Q: What does MACE-MPA-0 (machine-learned potential) give for W2Mn3Si (P6_3/mmc) (under uniaxial strain of -3.6% in the [0001] direction)?
A: The volume is 12.3 Å³/atom.

Q: What does DFT-LDA give for GeS2 (P42/nmc) (-3% biaxial strain in the (001) plane)?
A: The volume is 20.3 Å³/atom.
In the lab, unstrained GeS2 (I-42d) shows a volume of 22.88 Å³/atom (diffraction).

Task: estimate the PET-OMat-S (machine-learned potential) result for WHfSi2O8 (Imm2) (+1% biaxial strain in the (001) plane).
Answer: volume 10.4 Å³/atom

Task: estimate the DFT (PBE) result for nickel.
Answer: volume 10.9 Å³/atom
Experiment gives it a volume of 10.94 Å³/atom (293 K, diffraction).

Q: What does rev-vdW-DF2 give for Pb4SSeTe2 (C2/m)?
A: The volume is 32.4 Å³/atom.

Task: estimate the PET-OMat-S (machine-learned potential) result for barium iron niobate (Amm2).
Answer: volume 14.0 Å³/atom

Task: estimate the SevenNet-0+D3(BJ) (machine-learned potential) result for GaAlO3 (Cm) (-2% biaxial strain in the (001) plane).
Answer: volume 9.8 Å³/atom

Task: estimate the DFT-LDA result for GeSc2TeS3 (Imm2) (+2.4% biaxial strain in the (001) plane).
Answer: volume 22.0 Å³/atom

Q: What does AM05 give for ordered Ag2Se0.25S0.75 (Pm-3m)?
A: The volume is 19.9 Å³/atom.

Q: What does DFT (PBEsol) give for TlInV2O6 (R3)?
A: The volume is 23.6 Å³/atom.

Q: What does DFT-LDA give for Ni2InSb (P2_1) (under an applied pressure of 3 GPa)?
A: The volume is 15.3 Å³/atom.

Task: estimate the DFT (PBEsol) result for Pb2NbZrO6 (P4/mmm).
Answer: volume 13.6 Å³/atom